DFT results

Q: What does r2SCAN give for Fe2Ge (Pbcm)?
A: The atomic volume is 12.1 Å³ per atom.

Task: estimate the r2SCAN+U result for Mg2FeO3 (C2/m).
Answer: atomic volume 9.6 Å³ per atom

Q: What does r2SCAN give for TiMoB2 (Amm2)?
A: The atomic volume is 10.2 Å³ per atom.

Task: estimate the r2SCAN+D4 result for orthorhombic silver(I) sulfate.
Answer: atomic volume 13.5 Å³ per atom
As measured, Ag2SO4 (Fddd) has a volume of 13.40 Å³/atom (diffraction).

Task: estimate the r2SCAN result for MnCu4In (P6_3mc).
Answer: atomic volume 13.7 Å³ per atom

Q: What does HSEsol give for Li2BaSiSe4 (Ama2)?
A: The atomic volume is 25.1 Å³ per atom.

Q: What does rev-vdW-DF2 give for TlBrO3 (R3m)?
A: The atomic volume is 17.7 Å³ per atom.

Task: estimate the r2SCAN result for Ta3B8 (C2/m).
Answer: atomic volume 9.6 Å³ per atom

Q: What does r2SCAN give for Sr2CuFeO6 (Fm-3m)?
A: The atomic volume is 11.2 Å³ per atom.

Task: estimate the r2SCAN result for NiCoSe2 (P-4m2).
Answer: atomic volume 20.2 Å³ per atom

Q: What does r2SCAN give for Ba4Fe4O11 (Cm)?
A: The atomic volume is 14.0 Å³ per atom.

Q: What does r2SCAN+rVV10 give for O3-NaRhO2 (R-3m)?
A: The atomic volume is 10.6 Å³ per atom.
Experimentally, it has a volume of 10.75 Å³/atom (diffraction).

Task: estimate the r2SCAN result for Eu2Be2AsP (P-6m2).
Answer: atomic volume 18.6 Å³ per atom

Task: estimate the r2SCAN result for CsLiRe2O8 (P-3m1).
Answer: atomic volume 19.1 Å³ per atom

Q: What does r2SCAN give for NaMg2AlS4 (I-42m)?
A: The atomic volume is 22.7 Å³ per atom.

Task: estimate the r2SCAN+rVV10 result for NaAlS2 (P-3m1).
Answer: atomic volume 17.7 Å³ per atom

Q: What does r2SCAN give for CsU2Se6 (Immm)?
A: The atomic volume is 29.9 Å³ per atom.

Task: estimate the r2SCAN+rVV10 result for Tl2Hf(BO3)2 (R-3m).
Answer: atomic volume 13.9 Å³ per atom

Q: What does r2SCAN give for chalcopyrite AgGaS2 (I-42d)?
A: The atomic volume is 21.5 Å³ per atom.
Experimentally, AgGaS2 (I-42d) has a volume of 21.15 Å³/atom (diffraction).

Task: estimate the r2SCAN result for Tb2ThC2F2 (R-3m).
Answer: atomic volume 16.3 Å³ per atom

Task: estimate the r2SCAN+rVV10 result for SrPb3Se4 (Pm-3m).
Answer: atomic volume 29.3 Å³ per atom

Task: estimate the r2SCAN+U result for NaMgMn(PO4)2 (Cm).
Answer: atomic volume 11.1 Å³ per atom

Task: estimate the r2SCAN result for LuTa2B6 (P6/mmm).
Answer: atomic volume 9.6 Å³ per atom

Q: What does PBE give for Zr3Ta2Ir3 (P63/mcm)?
A: The atomic volume is 18.7 Å³ per atom.